Calculated properties

* FeOCl in Pmmn: r2SCAN+U+rVV10 shear modulus μ 28 GPa, modulus of elasticity 70 GPa
* intermetallic Y$_{3}$CoAl$_{3}$ in C2/m, no. 12: PBEsol+DMFT at 600 K with a fixed double counting, paramagnetic paramagnetic DMFT band gap 0.0 eV, DFT+DMFT mass enhancement factor 1.08, Sommerfeld constant per formula unit calculated within DMFT 14.8 mJ/(mol K²), instantaneous local moment from dynamical mean-field theory 1.425 μ_B, DMFT persistent local moment 0.17 μ_B
* Cr23C6-type Ni$_{23}$B$_{6}$: r2SCAN atomic volume 10 A^3/atom; vs observed: volume = 10.74 Å³/atom (diffraction)
* La2ZnGa3 in Fmmm, (102) surface: r2SCAN surface energy γ 1.0 J/m2
* Rb$_{2}$NaAsF$_{6}$ in Fm$\bar{3}$m, no. 225: HSE06 computed bandgap 6.0 eV
* γ-CoV$_{2}$O$_{6}$: HSE06 computed bandgap 2.9 eV
* Mn3Se2S4 in Pbca: HSE06 computed minimum direct band gap 2.09 eV, crystal density 4.13 g cm⁻³, signed distance to the hull of all other phases (positive above) 73 meV atom⁻¹
* Mn4O(PO4)2 in P21/c: r2SCAN+U ΔE$_{f}$ -2.4 eV atom⁻¹
* europium hafnium fluoride (EuHfF$_{7}$) in P2$_{1}$/m, no. 11: r2SCAN+rVV10 atomic volume 16 A^3/atom
* scandium tantalum carbide (ScTaC) in Pmmn, no. 59: r2SCAN crystal density 8.53 g cm⁻³, signed distance to the hull of all other phases (positive above) 6 meV atom⁻¹, energy of cohesion 7.17 eV atom⁻¹, electronic DOS g(E$_{F}$) 0.30 per eV per atom
* technetium phosphide (Tc$_{3}$P) in I$\bar{4}$2m, no. 121, u: 8.5, j: 0.93, double counting: fixed, bands: r2scan, kelvin: 600: r2SCAN+DMFT at 600 K with U = 8.5 eV, J = 0.93 eV and a fixed double counting proportion of states on the magnetic ions at the poorer edge of the DMFT band gap, defined as 0 if the gap is absent or set by a broad band 0.00 %
* B2 ZrRu in Pm-3m: r2SCAN+DMFT at 600 K with a fixed double counting proportion of states on the magnetic ions at the poorer edge of the DMFT band gap, defined as 0 if the gap is absent or set by a broad band 0.00 %
* cobalt aluminum fluoride (CoAl$_{2}$F$_{9}$) in P$\bar{3}$m1, no. 164: HSE06 magnetization M 0.0 μB per atom
* intermetallic LaTi$_{2}$Rh$_{2}$ in I4/mmm, no. 139: r2SCAN ΔE$_{f}$ -0.7 eV atom⁻¹
* spinel CdAl$_{2}$O$_{4}$ in Fd$\bar{3}$m, no. 227: HSE06 computed minimum direct band gap 4.48 eV
* Li3Ga(BO3)2 in P-1: the RPA on formation and cohesion (on r2SCAN's orbitals) cohesive energy in the random-phase approximation 5.23 eV atom⁻¹, energy of formation from the elements within the RPA -2.482 eV atom⁻¹